First-principles data

AuY$_2$Ge [Amm2] by DFT (r2SCAN) => compression modulus 87 GPa
alpha-V$_2$Mg$_2$O$_7$ [P2$_1$/c] by DFT (r2SCAN) => compression modulus 102 GPa
alpha-V$_2$Zn$_2$O$_7$ by r2SCAN+rVV10 => compression modulus 61 GPa [experimental value: bulk modulus 58 GPa (powder, synchrotron XRD under pressure)]
Al$_4$Ag$_3$ [R-3m] by DFT (r2SCAN) => compression modulus 100 GPa
PtTa [Pmma] by DFT-PBEsol => compression modulus 270 GPa
TlRbO$_2$ [R-3m] by DFT (r2SCAN) => compression modulus 83 GPa
ZnMg$_3$O$_4$ [Cm] by DFT (r2SCAN) => compression modulus 130 GPa
AlZnSbTe [R3m] by r2SCAN+rVV10 => compression modulus 54 GPa
Y$_2$SbSe [Pmmn] by DFT (r2SCAN) => compression modulus 71 GPa
Lu5Ge3 [P63/mcm] by DFT (r2SCAN) => compression modulus 84 GPa
LiSbO$_3$ [Pnna] by DFT (r2SCAN) => compression modulus 116 GPa
BiY$_2$Se [R-3m] by r2SCAN+rVV10 => compression modulus 71 GPa
BaMg11Au [C2/m] by DFT (r2SCAN) => compression modulus 39 GPa
Al$_2$SrO$_4$ [P2$_1$/c] by DFT (r2SCAN) => compression modulus 92 GPa
Hf [P6/mmm] by DFT (r2SCAN) => compression modulus 112 GPa [experimental value: Hf (phase not stated): bulk modulus 109 GPa (298 K, isothermal)]
TiBaF$_6$ [Fm-3m] by r2SCAN+U+rVV10 => compression modulus 46 GPa
Pt2Mo-type Ni$_2$Mo [Immm] by DFT (r2SCAN) => compression modulus 257 GPa
Zn$_2$Ac$_3$Si$_4$ [C2/m] by r2SCAN+rVV10 => compression modulus 81 GPa
AgAcSe$_2$ [P2$_1$/c] by DFT (r2SCAN) => compression modulus 55 GPa
Cu2Fe3S10 [P1] by DFT (r2SCAN) => compression modulus 120 GPa
Ca2Cu2Sn3 [Cmcm] by DFT (r2SCAN) => compression modulus 59 GPa
CuGaTeS [Cc] by DFT (r2SCAN) => compression modulus 67 GPa
CuBa$_2$O$_3$ [Immm] by r2SCAN+rVV10 => compression modulus 96 GPa
Fe$_5$Si [P-3m1] by DFT (r2SCAN) => compression modulus 177 GPa